First-principles data

* Cr₃W₂V in #123: PBEsol calculated band gap 0.00 eV
* Co₄Ta₂HfGe₂Si₂ in #71: PBEsol DOS within ~0.4 eV of EF 0.551 states/eV per atom, energy relative to the composition-weighted average of Ta₃Co₄Ge₂Si₂ and Hf₃Co₄Ge₂Si₂ in their Immm forms -23.06 meV/atom
* CoCuInBi in Pmc21, (010) surface, 5.5 Å film: vdW-DF2 DOS within ~0.2 eV of EF 0.624 states/eV per atom, highest spin magnetic moment among all atomic sites 0.678 μB
* Co₃Fe₂ (0001) in #166, 10.1-Å-thick slab: optPBE-vdW (remark: not the ground state) DOS within ~0.2 eV of EF 1.386 states/eV per atom, spin polarization around the Fermi energy -55.82 %, highest spin magnetic moment among all atomic sites 2.284 μB
* Sr₂Cs₂AsSb in #99, neutral Sr antisite on the Cs site (14-fold site), pure-element reservoirs, 24-atom supercell: MACE-MPA-0 (machine-learned potential) defect formation enthalpy ΔHf 0.68 eV
* CrTaN in #157: PBEsol+DMFT largest long-lived d-shell local moment in the paramagnetic state 0.466 μB, maximum short-time (τ = 0) d-shell moment 2.070 μB
* Al₂Y₆C, thin (111)-oriented layer, approximately 11 Å thick, indexed in the ordered unit cell, with Sn on the outermost Al sites: optPBE-vdW work function 3.67 eV
* Te2As2Se, neutral Te-on-Se antisite in a sheet, 60-atom cell: LAK valence band maximum below the vacuum level 4.87 eV
* La3Pd2Ag in R-3c: PBEsol min. optical phonon freq. at Γ (imag. as negative) 45.21 cm^-1
* Sr3CaAl8 in Cm, Eu substituting for Sr (next to 12 Al, 1 Ca and 3 Sr), 1 in 9: PBEsol substitutional energy -0.47 eV
* LaY3In2, (110) film, about 9 Å thick ({10-10} on the underlying hexagonal axes): LDA DOS within ~0.2 eV of EF 1.038 states/eV per atom
* B₅P₂As₂Sb in #160, neutral interstitial H, 30-atom supercell: PBEsol+D3(BJ) calculated HOMO-LUMO gap 0.000 eV
* ZrNH in #216, neutral vacancy on the Zr sublattice, 48-atom supercell: rMGGAC calculated largest eigenvalue gap in the neighborhood of the Fermi level 2.019 eV, calculated HOMO-LUMO gap 0.000 eV
* CuPt₅W₄ (101) in #123, 10.8-Å-thick slab: r²SCAN surface formation energy 2.65 J/m2
* Cu₂Ge (100) in #129, 9.2-Å-thick slab: WC DOS within ~0.2 eV of EF 0.469 states/eV per atom
* SnS2 in I41/amd, Lu substituting for Sn, 1 in 8: DD-RSH-CAM calculated largest eigenvalue gap in the neighborhood of the Fermi level 1.677 eV, calculated HOMO-LUMO gap 0.000 eV [experiment: undoped SnS2 (P-3m1): band gap = 2.34 eV (indirect absorption edge at 5-300 K)]
* TiNbMo2 in P4/mmm, Fe substituting for Mo, 1 in 16: r²SCAN substitutional energy 0.24 eV
* W in Pm-3n, (110) surface, 4.4 Å film: r²SCAN DOS within ~0.2 eV of EF 0.950 states/eV per atom
* Ga₃As₂Sb in #115, neutral Ga antisite on the As site (site 1 of 3), pure-element reservoirs, 24-atom supercell: LDA (remark: doubtful: it includes the strain energy of another functional's geometry) defect formation enthalpy ΔHf 1.52 eV
* AlKS₂ in #5, Pb at the Al position (site 2 of 2), on 1 of 8 sublattice sites: r²SCAN total spin moment per cell 1 μB, highest spin magnetic moment among all atomic sites 0.238 μB
* chalcopyrite GaAlAs2 in I-42d, (110) surface, 10.0 Å film: WC conduction band minimum below the vacuum level 4.39 eV
* Al₃InBAs₅ (112̄0) in #160, 5.9-Å-thick slab: HISS conduction band minimum below the vacuum level 4.44 eV
* SnGeSeTe (010) in #9, 12.6-Å-thick slab: HISS calculated band gap 0.96 eV
* Ru₅Si₃ in #55: HSE03 DOS within ~0.4 eV of EF 0.495 states/eV per atom
* diamond (C): PBEsol calculated band gap 4.02 eV [experiment: band gap = 5.47 eV (diamond II)]
* MgTiTa2O8 in C2, Al substituting for Ti, 1 in 4: PBEsol substitutional energy 2.85 eV
* TaFeTe2 in P3m1, sheet, 1 layer: TASK magnetic moment 0.25 Bohr magnetons per atom
* SrAuBi in F-43m, (110) surface, 5.0 Å film: r²SCAN surface formation energy 0.58 J/m2
* AuMoTi₂ in #123: MACE-MPA-0 (machine-learned potential) volume per atom 16.4 A^3/atom
* Ni₃PtFe₃Mn in #44: MACE-MPA-0 (machine-learned potential) ΔHf -0.10 eV/atom
* La3Zn2Al, (110) film, about 13 Å thick, with In for the outermost Al: optPBE-vdW work function 3.31 eV
* Mo₂W₂NbS₁₀ in #8, two-dimensional crystal, 2-layer: r²SCAN DOS within ~0.2 eV of EF 0.238 states/eV per atom